Computed values

## Nb<sub>3</sub>Fe<sub>8</sub>Zn (space group P3m1, #156)
DFT-HSE06 results
remark: not the ground state; doubtful
average volume per atom: 14.2 Å³/atom

## BeCdSnGeP<sub>4</sub> (space group I-4, #82)
MACE-MPA-0 (machine-learned potential) results
average volume per atom: 21.7 Å³/atom

## C4H5F3O3 (space group P-1)
r²SCAN+D3(BJ) results
remark: doubtful: two programs disagree under rVV10
average volume per atom: 9.6 Å³/atom
measured: volume = 9.98 Å³/atom (100 K, diffraction)

## Ru<sub>3</sub>NiAl<sub>4</sub> (space group Cmmm, #65)
PET-OMat-S (machine-learned potential) results
average volume per atom: 13.2 Å³/atom

## Zr<sub>2</sub>Si (space group I4/mcm, #140)
DFT-PBEsol results
average volume per atom: 18.8 Å³/atom
measured: volume = 19.39 Å³/atom (diffraction)

## beta-PbO (space group Pbcm)
r²SCAN+D3(BJ) results
average volume per atom: 19.4 Å³/atom
measured: volume = 19.22 Å³/atom (diffraction)

## CrMnAs<sub>2</sub> (space group Pmn2<sub>1</sub>, #31), (100) in-plane biaxial strain of -0.5%
MACE-MPA-0 (machine-learned potential) results
average volume per atom: 15.0 Å³/atom

## ordered Zr<sub>0.5</sub>Ti<sub>0.5</sub>Co (space group P4/mmm, #123), P4/mmm chemical order, 67% hetero-pairs
DFT-PBEsol results
average volume per atom: 14.1 Å³/atom

## ordered Mg<sub>0.5</sub>Zn<sub>0.5</sub>SnAs<sub>2</sub> (space group C2, #5)
DFT-PBEsol results
average volume per atom: 26.3 Å³/atom

## orthorhombic SiS2 (space group Ibam), +2% uniaxial strain along [001]
r²SCAN+D3(BJ) results
average volume per atom: 24.5 Å³/atom
measured: unstrained SiS2 (Ibam): volume = 24.96 Å³/atom (diffraction)

## Li2SiTe3 (space group Imm2)
TM results
average volume per atom: 28.5 Å³/atom

## B20 CoGe (space group P2<sub>1</sub>3, #198), (001) in-plane biaxial strain of -1.2%
DFT-r2SCAN results
average volume per atom: 11.9 Å³/atom

## Ag<sub>2</sub>CuBi<sub>3</sub> (space group P3m1, #156)
PET-MAD-S 1.6 (machine-learned potential) results
remark: doubtful: it relaxed to a cell whose proportions differ from the given one's by over 8%
average volume per atom: 24.6 Å³/atom

## ordered Ag<sub>5</sub>Te<sub>2</sub>Se<sub>0.5</sub>S<sub>0.5</sub> (space group C2, #5), P = 1.5 GPa
PET-OMAD-S (machine-learned potential) results
average volume per atom: 23.5 Å³/atom

## NbMnIrAl (space group F-43m, #216)
MACE-MPA-0 (machine-learned potential) results
average volume per atom: 14.5 Å³/atom

## CoRhCl<sub>6</sub> (space group R-3, #148), P = 3 GPa
MACE-MPA-0 (machine-learned potential) results
average volume per atom: 18.3 Å³/atom

## HfGeO<sub>4</sub> (space group I-4m2, #119)
AM05 results
average volume per atom: 12.4 Å³/atom
measured: HfGeO4 (I41/a): volume = 10.34 Å³/atom (diffraction)

## LaAg<sub>2</sub>Si<sub>2</sub> (space group I4/mmm, #139)
DFT-PBEsol results
average volume per atom: 19.1 Å³/atom
measured: volume = 19.63 Å³/atom (diffraction)

## SrMn<sub>2</sub>Te<sub>3</sub> (space group P-3m1, #164)
DFT-HSE06 results
remark: not the ground state
average volume per atom: 29.1 Å³/atom

## Rb2PdH6 (space group Fm-3m)
LDA+SOC results
average volume per atom: 15.7 Å³/atom

## ordered ZnSe<sub>0.5</sub>S<sub>0.5</sub> (space group Pmc2<sub>1</sub>, #26)
SevenNet-l3i5+D3(BJ) (machine-learned potential) results
average volume per atom: 21.1 Å³/atom

## B2 NiTi, P = 16 GPa
r²SCAN-L results
average volume per atom: 12.4 Å³/atom
measured: NiTi (P21/m) at ambient pressure: volume = 13.69 Å³/atom (diffraction)

## Nb<sub>4</sub>Al (space group Fmmm, #69), [001] axis strained uniaxially by -0.75%
DFT-PBEsol results
average volume per atom: 17.1 Å³/atom

## Ti5Zn2 (space group C2/m)
PET-OMat-S (machine-learned potential) results
average volume per atom: 16.3 Å³/atom